First-principles data

Measurements on Be2C (Fm-3m) find a = 4.33 Å (CaF2 type). At the vdW-DF-cx level, Be2C (Fm-3m) shows a lattice parameter a of 4.333 Å.
In experiments on Rh2VSn (I4/mmm), a = 4.062, c = 7.291 Å (diffraction). At the r2SCAN meta-GGA level, Rh2VSn (I4/mmm) shows a lattice parameter a of 4.121 Å and a c lattice constant of 7.176 Å.